Simulation summary

Within PBEsol, fluorite-type strontium chloride ((001) biaxial strain, ε = +1%) is found to have a density of 3.157 g/cc, an average distance from each atom to its closest neighbor of 3.003 Å, a minimum first-shell distance around Cl of 3.003 Å, a longest Cl bond length in the first coordination shell of 3.003 Å and an out-of-plane strain ε⊥ for the (001) orientation of -0.562 %. Experiment gives unstrained SrCl2 (Fm-3m) a density of 3.05 g/cm³ (288 to 298 K).
SnCdZnTe3 (space group P3m1) was studied in PBEsol, where its density equals 5.385 g/cc, its average distance from each atom to its closest neighbor equals 2.776 Å, its cell parameter a equals 4.442 Å, its c equals 12.26 Å and its mean distance between the tin site and the 4 closest atoms equals 3.099 Å.
β-cristobalite-type GeO2 (space group I-42d) was studied in PBEsol, where its density equals 3.594 g/cc, its average distance from each atom to its closest neighbor equals 1.754 Å, its cell parameter a equals 5.078 Å, its c equals 7.498 Å and its mean distance between the oxygen site and the 2 closest atoms equals 1.754 Å. As measured, GeO2 (amorphous, glass) has a density of 3.65 g/cm³.
LiInSi (space group F-43m) was studied in PBEsol, where its density equals 4.182 g/cc, its average distance from each atom to its closest neighbor equals 2.683 Å, its cell parameter a equals 6.197 Å and its mean distance between the indium site and the 4 closest atoms equals 2.683 Å.
AgCu2Al (space group P-6m2) was studied in r²SCAN, where its density equals 6.784 g/cc, its average distance from each atom to its closest neighbor equals 2.453 Å, its cell parameter a equals 3.898 Å, its c equals 4.872 Å and its mean distance between the aluminum site and the 6 closest atoms equals 2.538 Å.
trigonal TaTi2C2N (space group P-3m1, #164) was studied in PBEsol, where its density equals 8.646 g/cc, its average distance from each atom to its closest neighbor equals 2.149 Å, its cell parameter a equals 3.058 Å, its c equals 7.462 Å and its mean distance between the tantalum site and the 6 closest atoms equals 2.194 Å.
Within PBEsol, cubic intermetallic Li2AuIn (space group F-43m, #216) is found to have a density of 8.125 g/cc, an average distance from each atom to its closest neighbor of 2.786 Å, a cell parameter a of 6.433 Å and a mean distance between the indium site and the 8 closest atoms of 2.786 Å. When it is measured, a = 6.466 Å (diffraction).
Within PBEsol, cubic sodium lithium selenide NaLi7Se4 (space group P-43m, #215) is found to have a density of 2.871 g/cc, an average distance from each atom to its closest neighbor of 2.598 Å, a cell parameter a of 6.074 Å, an average distance from Li to its 4 nearest neighbors of 2.617 Å and an average distance from Na to its 4 nearest neighbors of 2.728 Å.